Simulation summary

Compound & Space group & System & Functional & Remark & Result & experimental value \\
\hline
Y2Zr2Rh3 & R-3m & -0.5% biaxial strain in the (0001) plane & r2SCAN & - & density of electronic states g(E) within roughly 0.2 eV on either side of the Fermi level 0.550 states/eV per atom; energy difference ΔE with respect to the unstrained lattice 0.533 meV per atom; mean in-plane normal stress in the tension-positive convention -0.645 GPa & - \\
Zr-Hf-Co compound ZrHf$_4$Co & P4/mmm & +1.2% uniaxial deformation along [001] & PBEsol & - & mean atomic volume 19.5 Å3/atom & - \\
LuCoGaO$_4$ (lutetium cobalt gallium oxide) & Cm & under 3 GPa pressure & CHGNet 0.3.0 (machine-learned potential) & - & mean atomic volume 12.0 Å3/atom & - \\
Pd2Ag2Sn3 & Amm2 & - & PBEsol & - & density of electronic states g(E) within roughly 0.2 eV on either side of the Fermi level 0.408 states/eV per atom & - \\
Y-Lu-Sc-Pd compound YLu$_2$Sc$_3$Pd$_6$ & Immm & -1% uniaxial deformation along [001] & PET-OMat-S (machine-learned potential) & - & energy difference ΔE with respect to the unstrained lattice 0.491 meV per atom; σ$_{uniaxial}$ (tensile > 0) -0.812 GPa & - \\
Sc-Ir-Zn compound Sc$_2$IrZn & Fm-3m & - & LDA & without LO-TO splitting & ω$_{max}$(Γ) 273 cm-1 & - \\
ScSb$_2$ (scandium antimonide) & P4/nmm & at the lattice parameters of USb$_2$ & r2SCAN & - & density of electronic states g(E) within roughly 0.4 eV on either side of the Fermi level 0.730 states/eV per atom & - \\
Ga2BPAs2 & Imm2 & +3% biaxial strain in the (001) plane, other dimensions held & HSE06 & - & calculated minimum direct energy gap 1.391 eV; directional harmonic mean hole mass ⟨1/m$_h$*⟩⁻¹ 0.189 mₑ; energy difference ΔE with respect to the unstrained lattice 20.90 meV per atom; mean in-plane normal stress in the tension-positive convention 5.705 GPa & - \\
Mg$_2$SnS$_4$ (magnesium tin sulfide) & I-42m & - & PET-MAD-S 1.6+D3(BJ) (machine-learned potential) & without LO-TO splitting & ω$_{max}$(Γ) 357 cm-1 & Mg2SnS4 (Pnma): highest zone-centre phonon 400 cm⁻¹ (Raman) \\
OsO4 & I-42m & - & HSE06+D3 & - & calculated minimum direct energy gap 4.771 eV; Voigt–Reuss–Hill shear modulus 4.76 GPa; isotropic Young's modulus in the Voigt–Reuss–Hill (VRH) scheme 11.82 GPa; second-order elastic constant C$_{11}$ 14.05 GPa; second-order elastic constant C$_{12}$ 0.80 GPa; second-order elastic constant C$_{13}$ 6.69 GPa & - \\
Fe-Ru-In compound FeRu$_4$In$_5$ & P4/mmm & under 5 GPa pressure & AM05 & - & calculated band-gap energy 0.00 eV & - \\
Li-Ni-In compound Li$_2$NiIn & F-43m & at the lattice parameters of Li$_2$PtIn & PET-OMat-S (machine-learned potential) & - & longitudinal sound speed in the polycrystalline material 3.675 km s⁻¹; shear sound speed (polycrystalline) 2.086 km s⁻¹; θ$_D$ from the mean sound velocity 272.8 K & - \\
ScAu$_3$O$_6$ (scandium gold oxide) & P-1 & - & MACE-MPA-0+D3(BJ) (machine-learned potential) & doubtful; without LO-TO splitting & ω$_{max}$(Γ) 635 cm-1 & - \\
InAl3N3Sb & Cm & - & PET-OMat-S (machine-learned potential) & - & lowest q = 0 optical phonon frequency ν$_{opt}$ (minus sign if imaginary) 53.15 cm-1 & - \\
V-Mo-Ir compound V$_4$Mo$_3$Ir & P4/mmm & - & r2SCAN & - & density of electronic states g(E) within roughly 0.2 eV on either side of the Fermi level 0.831 states/eV per atom & - \\
K$_4$Na$_2$AsBi & P-6m2 & - & PBEsol & - & calculated band-gap energy 0.00 eV & - \\